Calculated properties

Calculations on W2SiGe (space group Cmmm) (on the lattice of Ti2SiGe) with HSE06 yield a calculated band gap of 0.00 eV. With DD-RSH-CAM, we obtain for BaMgPH (space group P63mc) (-2% biaxial strain in the (0001) plane) a calculated band gap of 2.09 eV. Calculations on CaO₂ (space group C2/c) with r²SCAN+D4 yield a calculated band gap of 3.72 eV. Calculations on LaInCu2O4 (space group P2/m) with HSE06 yield a calculated band gap of 2.69 eV. With AM05, we obtain for ordered Mg₀.₅Zn₀.₅O (space group I4₁/amd) ((001)-plane biaxial strain: -0.75%) a calculated band gap of 1.89 eV. Experimentally, Mg0.5Zn0.5O (alloy) has a band gap of 4.5 eV (film). Calculations on BiSbSe₃ (space group Pmn2₁) with HSE06+D3(BJ) yield a calculated band gap of 1.26 eV. Calculations on Li₂Nb₂Se₃S (space group P3m1) (uniaxial strain ∥ [112̄0]: +1.5%) with LAK yield a calculated band gap of 0.83 eV. Calculations on ZrSnSe₂Te₂ (space group P2/m) with HSE06 yield a calculated band gap of 0.00 eV. With HSE06+D3(BJ), we obtain for skippenite (Bi₂Se₂Te) (space group R3̄m) ((0001)-plane biaxial strain: -1.5%) a calculated band gap of 1.08 eV. Experimentally, unstrained Bi2Se2Te (alloy, R-3m) has a band gap of 0.25 eV (ARPES at 10-80 K). Calculations on Y₂In₂GaN₅ (space group R3̄m) ((101̄0)-plane biaxial strain: -0.75%) with GW (G₀W₀@HSE06) yield a calculated band gap of 2.31 eV. Calculations on Ta₂V₂CN (space group P3̄m1) with r2SCAN yield a calculated band gap of 0.00 eV. With r²SCAN+SOC, we obtain for Ag7Sn (space group Fm-3m) (+1% biaxial strain in the (111) plane) a calculated band gap of 0.00 eV. With HSE06, we obtain for MgZn7O8 (space group P3m1) (-3% biaxial strain in the (0001) plane) a calculated band gap of 2.79 eV. With HSE06+D3, we obtain for Hg2Br3I (space group Cm) (at 1 GPa) a calculated band gap of 2.74 eV. Calculations on Ca₂CuO₃ (space group Immm) ((100)-plane biaxial strain: +2%) with PBEsol yield a calculated band gap of 0.00 eV. Experiment gives unstrained Ca2CuO3 (Immm) a band gap of 1.7 eV (electron spectroscopy). With r2SCAN, we obtain for TaMoIr₂ (space group I4̄m2) a calculated band gap of 0.00 eV. With HSE06, we obtain for BaSeWO₆ (space group P3) a calculated band gap of 4.68 eV. With LDA, we obtain for GaInAsSb (space group P3m1) ((112̄0)-plane biaxial strain: -0.75%) a calculated band gap of 0.00 eV. With PBE0, we obtain for HgMg₃S₂Se₂ (space group Pmm2) a calculated band gap of 2.95 eV. Calculations on PtSnS₂Se₂ (space group Pm) (under 6 GPa) with LDA yield a calculated band gap of 0.00 eV. Calculations on Cu3Ga3SiSe8 (space group P-4) with r2SCAN yield a calculated band gap of 1.21 eV. With PBEsol, we obtain for Rh₄As₄Se₃S (space group R3) a calculated band gap of 0.91 eV. Calculations on ScAlPAs (space group R3m) with r2SCAN yield a calculated band gap of 1.24 eV. With optPBE-vdW, we obtain for Mg₃RuNi₂In₃ (space group P6̄2m) a calculated band gap of 0.00 eV.